[r2SCAN+rVV10] NbSb5O6 (I4/mmm): average volume per atom = 16 Å3/atom
[DFT (r2SCAN)] Pd2GeSi (Pm): density of states within about 0.4 eV of the Fermi energy = 0.260 states/eV per atom
[DFT (PBE)] wurtzite boron phosphide, neutral P self-interstitial (P_i), 36-site supercell (remark: doubtful): net spin magnetic moment per cell = 0.092 Bohr magnetons, largest atomic spin magnetic moment = 0.011 Bohr magnetons
[DFT (r2SCAN)] AlGa2In3N6 (P3m1) (remark: doubtful: it includes the strain energy of another functional's geometry): formation energy per atom = -0.4 eV atom⁻¹
[hybrid DFT (HSE06)] MgZrN2 (R-3m), (11-20) surface, 4.8 Å film: electron affinity = 3.1 eV
[DFT (PBEsol)] ferroelectric LiNbO3 (R3c) (remark: doubtful: it includes the strain energy of another functional's geometry): formation energy per atom = -2.6 eV atom⁻¹ [experiment: formation enthalpy = -1365.2 kJ/mol (hexagonal, 298 K)]
[PET-OMat-S (machine-learned potential)] MoWTe4 (C2/m) (remark: doubtful: it includes the strain energy of another functional's geometry): formation energy per atom = -0.2 eV atom⁻¹
[PET-OMat-S (machine-learned potential)] In2GaAlN4 (P3m1), (11-20) surface, 6.7 Å film: E_surf = 1.3 J m-2
[DFT-LDA] (010) Al2GaInSb4 surface (Cm), slab thickness = 6.6 Å (remark: doubtful: it includes the strain energy of another functional's geometry): E_surf = 0.7 J m-2
[HSEsol] (100) columbite titania surface, slab thickness = 4.5 Å: calculated min. direct gap = 4.660 eV [experiment: bulk TiO2 (anatase, I41/amd): smallest direct gap = 3.98 eV (experiment quoted from earlier work)]
[DFT (PBE)] t-lanthanum niobate, Sr dopant on a La site (Sr_La), on 1 of 4 sublattice sites: a = 5.455 angstrom, unit cell dimension c = 11.77 angstrom, average of the 8 shortest interatomic distances from the doping site = 2.594 angstrom, per-atom volume change ΔV/V0 = 0.908 %
[PBE+D3(BJ)] theta-aluminum oxide, neutral O-site vacancy (V_O) (site 3 of 3), O-rich case, periodic cell with 30 atoms (remark: doubtful: it includes the strain energy of another functional's geometry): defect formation energy = 6.8 eV
[DFT (PBE)] HfZrN2 (C2/m): density of states within about 0.2 eV of the Fermi energy = 0.262 states/eV per atom, G_VRH = 152.7 GPa, Hill Young's modulus EH = 381.2 GPa, Poisson's ratio νH in the Hill approximation = 0.248, polycrystalline P-wave velocity = 6.639 km/s, aggregate shear-wave velocity VS = 3.843 km/s
[revTPSS] Sn2S3Se (P3m1), Br dopant on a S site (Br_S) (site 2 of 3), 8.33% Br doping, -1% biaxial strain in the (0001) plane: calculated width of the largest electronic gap close to EF = 0.540 eV, calculated E_gap (HOMO-LUMO) = 0.000 eV
[HSE06@PBE] thallium(I) fluoride-I (P4/nmm), 2D form, N = 4 layers: electron affinity = 2.6 eV
[DFT (PBE)] (001) trirutile-type magnesium tantalate surface, slab thickness = 18.4 Å (remark: doubtful: it includes the strain energy of another functional's geometry): E_surf = 2.0 J m-2
[HSE06@PBE] calcium bromide chloride (CaBrCl) (P2/m): calculated min. direct gap = 6.356 eV
[DFT-LDA] (11-20) AlTiN2 surface (P3m1), slab thickness = 6.3 Å: calculated VBM–CBM gap = 0.4 eV
[DFT (PBE)] polar orthorhombic hafnia (Pca2_1), N dopant on an O site (N_O) (3-fold site), 6.25% N doping: net spin magnetic moment per cell = 1 Bohr magnetons, largest atomic spin magnetic moment = 0.845 Bohr magnetons
[SevenNet-0 (machine-learned potential)] (0001) alpha-gallium(III) oxide surface, slab thickness = 9.0 Å: E_surf = 0.8 J m-2
[SevenNet-0 (machine-learned potential)] RuVO4 (P2_1/c): bulk modulus = 256 GPa
[DFT (PBEsol)] Pb2ZrHfBa4O12 (I4/mmm): average volume per atom = 15 Å3/atom
[DFT-LDA] ZnCu (R-3m): average volume per atom = 12 Å3/atom [experiment: ZnCu (Pm-3m): volume = 12.77 Å³/atom (diffraction)]
[DFT (PBE)] (111) fluorite-type barium chloride surface, slab thickness = 8.5 Å: electron affinity = 1.8 eV